Simulation summary

Al2MnBa2O6 in R-3m | r2SCAN+rVV10 | formation energy -2.77 eV atom⁻¹
MoSnSe4 in Cm | DFT-LDA | formation energy -0.30 eV atom⁻¹
Sc4SeTe2 in R-3m, +0.5% biaxial strain in the (11-20) plane | GGA-PBEsol | theoretical electronic band gap 0.00 eV
Ga4NAs2P in R3m | DFT-LDA | average DOS within approximately ±0.2 eV of the Fermi level 0.066 states/eV per atom
Ni5RhWTa in Amm2 | OFR2 | average DOS within approximately ±0.2 eV of the Fermi level 0.670 states/eV per atom
GaV3O8 in Cm, FM state | r2SCAN meta-GGA | volume 11.3 Å³ per atom
AuPt4Mn5 in P4/mmm, FM state | HSE06 hybrid DFT (remark: doubtful: it includes the strain energy of another functional's geometry) | formation energy -0.69 eV atom⁻¹
PtCs2TeO6 in P-3m1 | B3LYP | theoretical electronic band gap 4.73 eV
TlSbF4 in C2 | SevenNet-0 (machine-learned potential) (remark: doubtful: it relaxed to a cell whose proportions differ from the given one's by over 8%) | volume 21.3 Å³ per atom [experimental value: TlSbF4 (P21/c): volume = 18.04 Å³/atom (diffraction)]
NbRuFeIn in F-43m | AM05 | bulk modulus K 223 GPa
Y2C electride in R-3m | MACE-MPA-0 (machine-learned potential) | volume 23.3 Å³ per atom [experimental value: volume = 22.71 Å³/atom (diffraction)]
C16H11IS in P1 | r2SCAN+D3(BJ) | theoretical electronic band gap 1.50 eV
Ag2AuPd in P-3m1 | HSE12s | average DOS within approximately ±0.2 eV of the Fermi level 0.209 states/eV per atom | mean Fermi velocity ⟨vF⟩ 11.36 10⁵ m/s
InRuO4 in P2_1/c | r2SCAN meta-GGA | volume 11.8 Å³ per atom
Al4CoRh2Ag in R-3m | HSEsol | theoretical electronic band gap 0.00 eV
C9H7N3OTe in P-1 | DFT-LDA (remark: doubtful) | average electron effective mass 4.33 mₑ
Np2Rh2Sn in P4/mbm, +1% uniaxial strain along [001] | TASK | average DOS within approximately ±0.2 eV of the Fermi level 1.089 states/eV per atom | spin polarisation of the electronic states near the Fermi level 69.46 % | largest local magnetic moment (spin contribution) 3.864 μ_B
Sc4GeTe3 in Pm-3m | HSE06 hybrid DFT (remark: doubtful: it includes the strain energy of another functional's geometry) | formation energy -1.18 eV atom⁻¹
ordered Zr0.2Ti0.8Se2 in P-3m1, at 2 gigapascals | r2SCAN+rVV10 | average DOS within approximately ±0.4 eV of the Fermi level 0.295 states/eV per atom
CrMo5 in C2/m | GGA-PBEsol | volume 14.7 Å³ per atom
Co3Pt2 in P-3m1 | GGA-PBEsol | lowest zone-centre optic mode frequency (negative when imaginary) 17.71 1/cm
LiFeC2O6 in R-3 | PET-OMat-S (machine-learned potential) (remark: not the ground state) | volume 9.7 Å³ per atom
antiperovskite Co3FeN | HSE06 hybrid DFT | theoretical electronic band gap 0.00 eV
Pt2TiSe3Te3 in P31m, +1.2% (0001) biaxial strain | DFT-LDA | average DOS within approximately ±0.2 eV of the Fermi level 0.180 states/eV per atom